crystal & space group & case & experiment & method & result \\
\hline
AgF$_{6}$Sn & P$\bar{1}$ & - & a = 5.204, b = 5.253, c = 5.632 Å (powder, on the paper's own axes) & PBEsol & lattice constant c 5.681 Å; density 4.585 g/cm³; mean distance to the nearest neighbour 1.997 Å \\
RbPtO6I & P312 & on the lattice of KPtO6I & - & WC & computed smallest direct gap 1.474 eV \\
AsBBaPt$_{2}$ & I4mm & - & - & PET-OMat-S (machine-learned potential) & elastic constant C44 30.54 GPa; Poisson's ratio (Hill average) 0.344; longitudinal speed of sound in a polycrystal 3.314 km/s; transverse speed of sound in a polycrystal 1.616 km/s; elastic Debye temperature 197.4 K \\
AgF$_{3}$Mg & R$\bar{3}$ & - & - & PET-MAD-S 1.6 (machine-learned potential) & volume 13 Å³ per atom \\